DFT results

According to DFT-PBEsol, rock-salt sodium fluoride (space group Fm-3m, No. 225) (remark: doubtful; without LO-TO splitting) has a maximum zone-center phonon frequency (no LO-TO splitting) of 250 cm⁻¹. Measurements on it find a highest zone-centre phonon of 250.5 cm⁻¹.
According to DFT-PBEsol, Ge3Al5 (space group Cmmm, No. 65) (remark: without LO-TO splitting) has a maximum zone-center phonon frequency (no LO-TO splitting) of 278 cm⁻¹.
At the PET-OMat-S (machine-learned potential) level, WMoIrCo (space group Pmmm) (-1.2% biaxial strain in the (001) plane) (remark: without LO-TO splitting) shows a maximum zone-center phonon frequency (no LO-TO splitting) of 220 cm⁻¹.
At the DFT-PBEsol level, ordered AlP0.8As0.2 (space group Imm2, No. 44) (at 8 GPa) (remark: without LO-TO splitting) shows a maximum zone-center phonon frequency (no LO-TO splitting) of 487 cm⁻¹.